Computed values

* Y₂MnCrO₆ (P6̄m2): GGA-PBEsol formation energy -2.68 eV per atom
* Hg₂SSe (P3m1), biaxially strained by +2.4% in the (0001) plane: GGA-PBE strain-induced change in total energy 8.126 meV/atom, avg. in-plane stress (+ = tension) 1.846 GPa
* WP₂ (Cmc2₁), -1% uniaxial strain parallel to [010]: GGA-PBE largest P–ligand distance in the first coordination shell 2.165 Å, strain averaged over the two transverse directions 0.243 %
* Mg₂ZnO₃ (P3̄m1), -3% [0001] uniaxial strain, lateral dimensions fixed: GGA-PBEsol lowest ω_opt(Γ) (< 0 if imaginary) 158.9 1/cm
* Si2CGe (P-6m2), at 4 GPa: rev-vdW-DF2 atomic volume 14.9 Å³ per atom
* Ti₂IrPtSi₄ (Pm): DFT-LDA minimum distance from Ti to its nearest neighbors 2.586 Å, largest Ti–ligand distance in the first coordination shell 3.078 Å
* AlB₃As₄ (Imm2), at 3 GPa: rev-vdW-DF2 atomic volume 15.6 Å³ per atom
* InScO₃ (P3m1), constrained to the YScO₃ lattice: PBE0 calculated energy band gap 3.65 eV
* RuSe₂ (Pnnm), -0.8% uniaxial strain parallel to [010]: PBE0 calculated E_g (direct) 2.587 eV
* MgZnO₂ (R3m), biaxially strained by +2.4% in the (0001) plane: GGA-PBEsol (remark: without LO-TO splitting) highest phonon wavenumber at q = 0 (without LO–TO splitting) 526 1/cm
* HfZrTiGeO₈ (I4̄), -1.5% uniaxial strain parallel to [001]: PET-MAD-S 1.6 (machine-learned potential) atomic volume 10.4 Å³ per atom
* HfTiGe₂ (P2₁/m): SevenNet-l3i5 (machine-learned potential) (remark: without LO-TO splitting) highest phonon wavenumber at q = 0 (without LO–TO splitting) 270 1/cm
* Ga₂AlAs₃ (I4̄m2): r²SCAN+D3(BJ) incompressibility 78 GPa
* ZnSiN₂ (R3m): DFT-LDA electron effective mass m* 0.26 m_e
* CoO (I4̄m2): rigid-ion Morse (force field) (remark: doubtful) atomic volume 12.0 Å³ per atom; vs experiment: CoO (Fm-3m): volume 9.68 Å³/atom (diffraction)
* 4H-SiC (P6₃mc), biaxially strained by +0.75% in the (0001) plane: GGA-PBE low-frequency dielectric constant 10.6; vs experiment: unstrained SiC (4H, P63mc): static permittivity 9.7 (300 K)
* PbSrHfNbO₆ (F4̄3m): MACE-MPA-0 (machine-learned potential) lowest ω_opt(Γ) (< 0 if imaginary) -120.1 1/cm
* PtPdNi₂Ge₄ (Pm): PET-OMat-S (machine-learned potential) incompressibility 124 GPa
* MnP-type FeP, biaxially strained by -1.5% in the (001) plane: GGA-PBE cell parameter a 5.082 Å, unit-cell edge length b 3.003 Å, c 5.828 Å, ρ_calc 6.484 g/cm^3, average nearest-neighbor distance 2.218 Å, minimum distance from P to its nearest neighbors 2.218 Å; vs experiment: FeP (orthorhombic MnP-type, Pnma): a = 5.203, b = 3.108, c = 5.802 Å (Pnma setting, powder X-ray diffraction, on the paper's own axes); unstrained FeP (MnP type, Pnma): density 6.07 g/cm³ (298 K)
* Al₈Se₅S₃ (Pm), biaxially strained by +1.6% in the (001) plane: GLLB-SC hole effective mass (harmonic mean over directions) 0.557 m_e
* HfV₂N₃ (I4/mmm), constrained to the HfTi₂N₃ lattice: GGA-PBEsol density of states within about 0.2 eV of the Fermi energy 0.639 states/eV per atom
* Hf₅CuSn₃ (P6₃/mcm), +2.4% [0001] uniaxial strain, lateral dimensions fixed: GGA-PBEsol average nearest-neighbor distance 2.805 Å, minimum distance from Hf to its nearest neighbors 2.663 Å, largest Hf–ligand distance in the first coordination shell 3.129 Å
* PdNiSi₂ (Pmc2₁), -1% uniaxial strain parallel to [001]: GGA-PBEsol atomic volume 13.1 Å³ per atom
* TiW₂Ge₃Si₃ (Cm): GGA-PBEsol ρ_calc 9.260 g/cm^3, average nearest-neighbor distance 2.618 Å, cell parameter a 12.68 Å, unit-cell edge length b 3.259 Å, c 8.090 Å, lattice angle β of the conventional cell 129.6 deg